Computed values

Q: What does DFT (r2SCAN) give for 312 MAX phase Ti₃GeC₂ (no spin)?
A: The shear modulus is 137 GPa and the Young's modulus is 331 GPa.
As measured, Ti3GeC2 (P63/mmc) has a shear modulus of 142 GPa (300 K, ultrasonic pulse echo) and a Young's modulus of 340 GPa.

Task: estimate the DFT (r2SCAN) result for half-Heusler LiInGe in F-43m.
Answer: shear modulus 42 GPa and Young's modulus 98 GPa

Q: What does r2SCAN+U give for Mn2CrSbO6 in P21/c?
A: The shear modulus is 94 GPa and the Young's modulus is 243 GPa.

Q: What does r2SCAN+rVV10 give for CaPdSb in Pnma, orthorhombic?
A: The shear modulus is 36.3 GPa and the Young's modulus is 95 GPa.

Task: estimate the r2SCAN+U result for NiGeO2 in P21/c.
Answer: shear modulus 22 GPa and Young's modulus 53 GPa

Q: What does DFT (r2SCAN) give for Bi6SbO12 in R-3?
A: The shear modulus is 27 GPa and the Young's modulus is 74 GPa.

Task: estimate the r2SCAN+U+rVV10 result for thortveitite-type Co₂P₂O₇.
Answer: shear modulus 60 GPa and Young's modulus 159 GPa

Q: What does DFT (r2SCAN) give for GaCr₅Se₈ in C2/m, monoclinic?
A: The shear modulus is 28 GPa and the Young's modulus is 71 GPa.

Q: What does DFT (r2SCAN) give for MgMnGe in P-62m?
A: The shear modulus is 39 GPa and the Young's modulus is 97 GPa.

Q: What does r2SCAN+rVV10 give for La₃SiSb in Cmmm, orthorhombic?
A: The shear modulus is 31 GPa and the Young's modulus is 78 GPa.

Task: estimate the r2SCAN+rVV10 result for CuAlTeS in I2₁2₁2₁, orthorhombic.
Answer: shear modulus 30 GPa and Young's modulus 80 GPa

Task: estimate the r2SCAN+rVV10 result for Ge2SeS in P21/m.
Answer: shear modulus 22 GPa and Young's modulus 52 GPa